crystal	symmetry	system	functional	remark	result	experiment
Ga7AlN8	Cm	at 4 GPa	mBJ	-	hole mass (harmonic mean over directions) 0.612 m_e	-
BaCu2Se2 (barium copper selenide)	Pnma	+3% biaxial strain in the (001) plane, other dimensions held	GW (G0W0 from r2SCAN)	-	calculated smallest direct gap 1.032 eV; median energy of the optical transitions 4.386 eV	unstrained BaCu2Se2 (Pnma): band gap 1.63 eV (diffuse reflectance)
NpAl3 intermetallic	Pm-3m	+3% uniaxial strain along [110]	PBEsol	not the ground state	density 6.954 g/cm³; mean distance to the nearest neighbour 2.977 Å; shortest distance from Al to its first shell of neighbours 2.977 Å; longest distance from Al to its first shell of neighbours 3.068 Å; mean transverse strain -0.680 %	unstrained NpAl3 (Pm-3m): density 6.817 g/cm³ (X-ray density)
Mn2RhAuSb2	P-4m2	-	PBEsol+SOC	-	magnetic moment 1.3 μB per atom	-
Ni6Ga2In intermetallic	C2/m	-	r2SCAN+rVV10	-	density of states within about 0.2 eV of the Fermi level 0.799 states/eV per atom	-
Sr3CoBi2O9 (strontium cobalt bismuth oxide)	P-3m1	-	PBEsol	-	volume 14 Å³ per atom	-
Ba2CdO3 (barium cadmium oxide)	Pnma	-	MACE-MPA-0 (machine-learned potential)	-	lowest optical phonon at the zone centre (negative if imaginary) 43.71 cm⁻¹	-
Li9Mg2CdO3 (lithium magnesium cadmium oxide)	P-3m1	-	r2SCAN	doubtful	lattice constant a 5.770 Å; lattice constant c 7.057 Å; mean distance from the Cd site to its 12 nearest neighbours 2.856 Å	-
KO (potassium oxide)	Cmce	-	HSE06	-	calculated smallest direct gap 4.111 eV; hole mass (harmonic mean over directions) 4.004 m_e	-
Cr2AuSe4 (chromium gold selenide)	Fd-3m	-	r2SCAN	-	magnetic moment 0.8 μB per atom	-
TaMoC2	P-6m2	+4.5% shear strain between [0001] and [11-20]	PET-OMat-S (machine-learned potential)	-	energy relative to the unstrained cell 11.25 meV/atom; shear stress 7.218 GPa	-
Cu3AsS4	P-43m	-2% biaxial strain in the (111) plane	BEEF-vdW	-	calculated band gap 0.0 eV	unstrained Cu3AsS4 (phase not stated): band gap 1.24 eV (298 K)